Simulation summary

[r2SCAN meta-GGA] lithium tantalum oxide (Li3TaO4) [Pmn21, #31], pressure: 7.5 GPa: CBM effective mass = 1.01 m0
[r2SCAN meta-GGA] Co2Pd3Ni3 intermetallic [Pm, #6]: mean density of states in a window of roughly ±0.2 eV centred on EF = 0.863 states/eV per atom, spin polarisation near the Fermi level = -74.22 %, maximum local spin moment = 2.151 μ_B
[rev-vdW-DF2] NbSn3S2Se6 [P2/m, #10]: computed bandgap energy = 0.00 eV
[GGA-PBEsol] ilmenite-type ZnSiO3 [R-3, #148], under uniaxial strain of +1.2% in the [0001] direction: computed direct band gap = 3.967 eV
[HLE16] lithium barium tin oxide (Li2BaSnO4) [I-42m, #121]: CBM effective mass = 0.75 m0
[r2SCAN meta-GGA] LaCaPO [R-3m, #166]: calculated density = 4.094 g/cm³, mean nearest-neighbor separation = 2.489 Å, cell parameter a = 4.410 Å, unit-cell edge length c = 32.65 Å, average distance from the Ca site to its 4 nearest neighbors = 2.810 Å
[vdW-DF-cx] Tl3AsS3 [R3m, #160], +1.6% biaxial strain parallel to (0001): volume = 26.4 Å³ per atom; vs experiment: unstrained Tl3AsS3 (R3m): volume = 26.41 Å³/atom (diffraction)
[r2SCAN meta-GGA] NbVMo4 intermetallic [P21/m, #11], +2.4% biaxial strain parallel to (001): cell parameter a = 2.798 Å, cell length b = 4.544 Å, unit-cell edge length c = 15.08 Å, calculated density = 9.141 g/cm³, mean nearest-neighbor separation = 2.647 Å, shortest bond length from Nb to its first coordination sphere = 2.725 Å
[optPBE-vdW] BeSnGe2As4 [I-42m, #121]: mean density of states in a window of roughly ±0.2 eV centred on EF = 0.535 states/eV per atom
[r2SCAN+D3(BJ)] SnPt2S3Se3 [P3m1, #156], -2.4% biaxial strain parallel to (0001): computed direct band gap = 1.136 eV
[r2SCAN meta-GGA] barium nickel zinc silicide (Ba2NiZn3Si2) [P3m1, #156]: elastic constant C33 = 72.75 GPa, elastic constant C44 = 17.61 GPa, isotropic Poisson ratio (VRH) = 0.309, speed of sound (longitudinal, polycrystalline) = 4.027 km/s, vt (polycrystal) = 2.118 km/s, Debye characteristic temperature from elastic data = 249.1 K
[DSH] Na3SF [Pm-3m, #221]: computed direct band gap = 4.935 eV, median optical transition energy E_med = 8.834 eV
[HSE06 hybrid DFT] Ga2Al2PSb3 [C2], on the lattice of Ga2Al2AsSb3: computed bandgap energy = 1.37 eV
[GGA-PBEsol] tin carbide (Sn3C2) [I-4m2, #119] (remark: doubtful): mean density of states in a window of roughly ±0.2 eV centred on EF = 0.365 states/eV per atom
[MGGAC] C4H10 [P21/c], -3.6% biaxial strain in the (001) plane, other dimensions held: CBM effective mass = 1.98 m0
[HSE06+BSE] C6H11NO5 [P1], +1.5% uniaxial strain along [010], other dimensions held: electron–hole binding energy of the lowest direct excitonic state = 3.232 eV, spectral position of the lowest-energy bright exciton = 5.929 eV, refractive index n at 589 nm with electron-hole interaction = 1.651
[LAK] cubic perovskite LaNiO3: mean density of states in a window of roughly ±0.2 eV centred on EF = 0.240 states/eV per atom
[r2SCAN+rVV10] Sn4Se3SC4N4F4 [Pm, #6], -0.75% biaxial strain parallel to (001): strain-induced change in total energy = 0.291 meV per atom, mean biaxial stress (tension positive) = -0.244 GPa
[PET-MAD-S 1.6 (machine-learned potential)] tungsten aluminum oxide (WAlO4) [Immm, #71]: volume = 10.1 Å³ per atom; vs experiment: WAlO4 (C2/m): volume = 9.78 Å³/atom (diffraction)
[vdW-DF3-opt1] Ag2CuAl2 intermetallic [I4mm, #107]: volume = 15.3 Å³ per atom
[WC] zirconium tantalum indium carbide (Zr3TaIn2C2) [P3m1, #156] (remark: doubtful: it includes the strain energy of another functional's geometry): formation energy from the elements = -0.73 eV/atom
[HSE06 hybrid DFT] ScTa2In4 [I4/mmm]: formation energy from the elements = -0.08 eV/atom
[GGA-PBEsol] IrRu7 intermetallic [Fm-3m, #225], at the lattice parameters of IrCo7: mean density of states in a window of roughly ±0.2 eV centred on EF = 0.711 states/eV per atom
[r2SCAN meta-GGA] hafnium vanadium oxide (HfVO4) [C2/m, #12], +2.4% biaxial strain parallel to (001): maximum local spin moment = 1.022 μ_B, strain-induced change in total energy = 13.58 meV per atom, mean biaxial stress (tension positive) = 7.051 GPa
[TM] CsSnPBr6 [P312, #149] (remark: doubtful): harmonic average of the effective mass of holes over crystal directions = 3.837 m0
[r2SCAN meta-GGA] LuYAsSb [R3m, #160]: elastic constant C33 = 125.4 GPa, elastic constant C44 = 63.53 GPa, isotropic Poisson ratio (VRH) = 0.226, speed of sound (longitudinal, polycrystalline) = 4.374 km/s, vt (polycrystal) = 2.603 km/s, Debye characteristic temperature from elastic data = 288.7 K
[PET-OMat-S (machine-learned potential)] Sr2AuCuP2 [P-6m2]: shear modulus (VRH average) = 35.92 GPa, Hill Young's modulus EH = 90.47 GPa, elastic constant C11 = 132.5 GPa, elastic constant C12 = 44.03 GPa, elastic constant C13 = 38.02 GPa, elastic constant C33 = 78.50 GPa
[PET-OMat-S (machine-learned potential)] Sc5AgAu4 [P4/mmm]: B0 = 95 GPa
[r2SCAN meta-GGA] SnNi3 intermetallic [I4/mmm, #139]: mean density of states in a window of roughly ±0.2 eV centred on EF = 0.918 states/eV per atom, shear modulus (VRH average) = 69.20 GPa, Hill Young's modulus EH = 184.6 GPa, elastic constant C11 = 252.5 GPa, elastic constant C12 = 143.5 GPa, elastic constant C13 = 158.6 GPa
[r2SCAN meta-GGA] In4Al2NSb5 [Pm, #6]: calculated density = 5.357 g/cm³, mean nearest-neighbor separation = 2.541 Å, cell parameter a = 7.569 Å, cell length b = 4.355 Å, unit-cell edge length c = 10.68 Å, β angle of the conventional unit cell = 90.33 degrees
[PET-OMAD-S (machine-learned potential)] HfRh intermetallic [Pmma, #51] (remark: doubtful: it relaxed to a cell whose proportions differ from the given one's by over 8%): shear modulus (VRH average) = 27.49 GPa, Hill Young's modulus EH = 78.48 GPa, frequency of the highest optical mode at Γ in the computed cell = 152.5 cm-1, isotropic Poisson ratio (VRH) = 0.427, speed of sound (longitudinal, polycrystalline) = 3.957 km/s, vt (polycrystal) = 1.409 km/s
[HSEsol] C5H4N2O3Te2 [P-1, #2], pressure: 2 GPa: computed bandgap energy = 2.08 eV